Calculated properties

| Crystal | Symmetry | Case | Functional | Remark | Atomic volume [Å3/atom] | measured |
|---|---|---|---|---|---|---|
| W3SiGe5 | C2 | - | SG4 | - | 15 | - |
| HfNi3 | Pm-3m | - | DFT-PBEsol | - | 12 | - |
| tellurium (Te) | P4_1, tetragonal | - | r2SCAN+D3(BJ) | - | 35 | Te (P3221): volume = 33.77 Å³/atom (diffraction) |
| intermetallic Ta4Nb2Mo | Cmmm, orthorhombic | - | DFT (r2SCAN) | - | 18 | - |
| α-V2O5 | Pmmn | - | DFT (r2SCAN) | - | 13 | volume = 12.91 Å³/atom (diffraction) |
| BiCuSeO | P4/nmm, tetragonal | at p = 6 GPa | PET-OMAD-S (machine-learned potential) | - | 16 | - |
| chromium tungsten silicide (CrWSi4) | F222, orthorhombic | - | hybrid DFT (HSE06) | - | 12 | - |
| beta-cristobalite silica | I-42d, tetragonal | uniaxial strain ∥ [110]: -1% | PET-MAD-S 1.6+D3(BJ) (machine-learned potential) | - | 15 | unstrained SiO2 (P3221): volume = 12.55 Å³/atom (diffraction) |
| ordered ThNI0.75Br0.25 | I4mm, tetragonal | - | r2SCAN+SOC | - | 27 | - |
| Ti2Si | P-62m | - | optB86b-vdW | - | 16 | - |
| Sn2GeSi9 | P3m1, trigonal | uniaxial strain ∥ [0001]: +1.2% | SevenNet-l3i5 (machine-learned potential) | - | 23 | - |
| MgPdInSn | P3m1 | - | DFT (LDA) | - | 22 | - |
| ordered Sr0.5Ca0.5Y2Ag2Au | Imm2, orthorhombic | - | DFT (r2SCAN) | - | 25 | - |
| intermetallic PtIr2 | P-3m1, trigonal | - | DFT (LDA) | - | 14 | - |
| ordered Cs0.5Rb0.5I | P-6m2, hexagonal | - | DFT (r2SCAN) | - | 55 | - |
| indium gallium phosphide (InGa2P3) | Cmc2_1, orthorhombic | -2.4% isotropic strain within the (100) plane | DFT (r2SCAN) | - | 21 | - |
| Mg4ZnSe5 | R3m | -1.5% uniaxial strain along [1-100] | SevenNet-l3i5 (machine-learned potential) | - | 26 | - |
| ordered Ga0.5Al0.5Sb | R3m, rhombohedral | - | DFT (r2SCAN) | - | 29 | - |
| intermetallic ScCo2Sn | Fm-3m, cubic | at p = 20 GPa | OFR2 | - | 13 | ScCo2Sn (Fm-3m) at ambient pressure: volume = 14.81 Å³/atom (diffraction) |
| ScNbSe4 | P2/c | - | SevenNet-l3i5 (machine-learned potential) | - | 24 | - |
| ordered Sc0.25Ga0.25Al0.5N | P3m1, trigonal | - | DFT-PBEsol | - | 12 | - |
| Ga2AlSbTe3 | Cm, monoclinic | - | hybrid DFT (HSE06) | - | 31 | - |
| ordered AlAs0.4Sb0.6 | I-4m2, tetragonal | - | DFT (r2SCAN) | - | 27 | - |
| intermetallic SrMgMnPt2 | I-4m2, tetragonal | - | hybrid DFT (HSE06) | not the ground state | 21 | - |